Calculated properties

MgGdCu2 [Fm-3m, No. 225]
functional: SevenNet-l3i5 (machine-learned potential)
remark: without LO-TO splitting
highest phonon wavenumber at q = 0 (without LO–TO splitting): 206 cm⁻¹

ScPd4CuGa2 [P4/mmm]
functional: OFR2
calculated band gap E_g: 0.00 eV

TaZr3Mo3Al [R3]
functional: vdW-DF2
atomic volume: 19.6 Å^3/atom

MgTe [Fm-3m]
functional: PET-MAD-S 1.6+D3(BJ) (machine-learned potential)
atomic volume: 25.7 Å^3/atom
experimental value: MgTe (P63mc): volume = 32.42 Å³/atom (diffraction)

Ta2Co [I4/mcm, No. 140], -2% biaxial strain in the (001) plane
functional: HSE
lowest zone-center optical phonon frequency (negative if imaginary): 105.7 cm⁻¹

RaHfO3 [Pm-3m, No. 221]
functional: HSE06+BSE
RI at 589 nm (incl. excitons): 2.144

Hf3C2N [P-3m1]
functional: HSE
ΔH_f: -1.37 eV/atom

Hf2C [P-3m1, No. 164]
functional: HSEsol
N(E) within ~0.2 eV of E_F: 0.466 states/eV per atom
average v_F: 4.382 10⁵ m/s

Cu5SbTe2 [I4/mmm, No. 139]
functional: rVV10
atomic volume: 19.6 Å^3/atom

Ba2YSbO6 [Fm-3m, No. 225], on the lattice of Ba2ScSbO6
functional: GW (G₀W₀@r2SCAN)
calculated band gap E_g: 6.54 eV

3R-YCuO2, +2% uniaxial strain along [11-20]
functional: GGA-PBEsol
low-frequency dielectric constant: 11.4

AgMnO2 [C2/m], +2% biaxial strain in the (100) plane
functional: r²SCAN
remark: not the ground state; doubtful
calculated band gap E_g: 0.00 eV
experimental value: unstrained AgMnO2 (C2/m): band gap = 1.43 eV (powder, indirect optical transition)

Ca2Rh2Zn [Immm]
functional: PET-OMAD-S (machine-learned potential)
ΔH_f: -0.41 eV/atom

Y3Ru2Cd [P4/mmm, No. 123]
functional: GAM
ΔH_f: -0.21 eV/atom

Ca2Au [Cmce, No. 64], -1% uniaxial strain along [100]
functional: r²SCAN
atomic volume: 34.1 Å^3/atom

CaAuGe [P-6m2, No. 187], on the lattice of BaAuGe
functional: LDA (VWN)
N(E) within ~0.2 eV of E_F: 0.499 states/eV per atom
average v_F: 6.143 10⁵ m/s

Mg6HfO8 [Fm-3m]
functional: HLE16
average high-frequency dielectric constant: 2.941
directionally averaged long-wavelength refractive index: 1.715
birefringence (n_e − n_o): 0.000

BeCd5Se2Te4 [P3m1, No. 156]
functional: AM05
remark: doubtful: the gap is so narrow that the bands may be inverted
conduction-band effective mass: 0.07 m_0

Sr2SiF8 [C2/m, No. 12]
functional: HSE06+BSE
RI at 589 nm (incl. excitons): 1.498

SrRh2Sb2 [P3221, No. 154]
functional: r²SCAN
remark: without LO-TO splitting
highest phonon wavenumber at q = 0 (without LO–TO splitting): 272 cm⁻¹

In3AlPAs3 [P3m1, No. 156]
functional: HSE12s
calculated band gap E_g: 0.98 eV

LiNi2IO6 [R3, No. 146]
functional: HSE
remark: without LO-TO splitting
highest phonon wavenumber at q = 0 (without LO–TO splitting): 715 cm⁻¹

NiPt2Se6 [R-3]
functional: HSE06+D3(BJ)
N(E) within ~0.4 eV of E_F: 0.282 states/eV per atom
highest phonon frequency at q = 0 for the cell used in the calculation: 292.3 cm⁻¹
ΔE_mix vs. P-3m1 NiSe2 and P-3m1 PtSe2: 13.42 meV atom⁻¹

CsK2RbAu2P2 [Pm, No. 6], -2% biaxial strain in the (001) plane
functional: PET-MAD-S 1.6 (machine-learned potential)
lowest zone-center optical phonon frequency (negative if imaginary): 50.13 cm⁻¹